CsTcH₈ (P2₁) by r2SCAN -> magnetic moment per atom 0.00 μB per atom
H₅O₂I (C2/m) by optB86b-vdW -> magnetic moment per atom 0.00 μB per atom
BiCdO2I (C2/m) by PBE -> crystallographic density Dx 7.29 g/cm3, ΔE vs. competing phases 30 meV per atom, E_coh 3.13 eV atom⁻¹
Ti₂FeRu (Fm-3m) by r2SCAN -> crystallographic density Dx 7.71 g/cm3, ΔE vs. competing phases 21 meV per atom, E_coh 5.60 eV atom⁻¹, electronic density of states at the Fermi level N(EF) 0.21 per eV per atom
LuCuMo₂O₈ (P-1), temperature: 1200 by PET-MAD corrected by r2SCAN, by classical dynamics -> linear thermal expansivity α averaged over 300–1200 K in molecular dynamics with a DFT-corrected ML force field 12.0 10⁻⁶/K
Zn₄FeO₅ (Aem2) by r2SCAN+U -> magnetic moment per atom 0.00 μB per atom
KSrCoF₆ (Cm) by r2SCAN+U -> E_form -3.07 eV atom⁻¹
KAgTe2 (P4/mbm) by HSEsol -> computed Eg^dir 1.04 eV, crystallographic density Dx 5.06 g/cm3, ΔE vs. competing phases 130 meV per atom
CrO (P4/mbm), transition: Néel by r2SCAN linear response -> paramagnetic Curie temperature θp from linear-response theory -1075 K
ScPdP (F-43m) by HSE06 -> computed electronic band gap 0.93 eV
CsAuTe (Pnma) by r2SCAN -> E_form -0.82 eV atom⁻¹
BaHfCl₆ (P6₃/m) by r2SCAN+rVV10 -> E_form -2.46 eV atom⁻¹
YBr (C2/m) by r2SCAN+rVV10 -> crystallographic density Dx 4.95 g/cm3, E_coh 4.32 eV atom⁻¹, electronic density of states at the Fermi level N(EF) 0.341 per eV per atom
Sc₄Rh₇Si₆ (Im-3m) by PBEsol -> crystallographic density Dx 7.06 g/cm3, electronic density of states at the Fermi level N(EF) 0.50 per eV per atom
YAcS₃ (Pnma) by r2SCAN+rVV10 -> crystallographic density Dx 5.51 g/cm3, ΔE vs. competing phases 15 meV per atom, E_coh 5.98 eV atom⁻¹
Ca2FeSbO6 (R3) by r2SCAN+U -> magnetic moment per atom 0.00 μB per atom
HfTaSi (Pnma) by PBE -> volume 17.7 Å3/atom
Na₂GeSe₃ (C2/m) by HSE06 -> computed electronic band gap 2.87 eV; vs observed: Na2GeSe3 (P21/c): band gap = 2.6 eV (absorption edge in optical transmission)
Li₅Co₂Cr₃O₁₀ (P-1) by PBE -> magnetic moment per atom 0.15 μB per atom
LaSeCl (Pnma) by r2SCAN+D3 -> crystallographic density Dx 5.60 g/cm3, ΔE vs. competing phases -22 meV per atom
CaFeO(BO₃) (Pm) by r2SCAN -> crystallographic density Dx 3.62 g/cm3, ΔE vs. competing phases 54 meV per atom, E_coh 5.99 eV atom⁻¹
LaIrH₆ (R-3m) by HSE06 -> computed Eg^dir 3.30 eV
GdSi (Pnma) by PBE -> crystallographic density Dx 6.89 g/cm3, E_coh 4.93 eV atom⁻¹, electronic density of states at the Fermi level N(EF) 0.34 per eV per atom; vs observed: density = 6.976 g/cm³ (X-ray)
KBrO₃ (R3m) by PBE -> magnetic moment per atom 0.00 μB per atom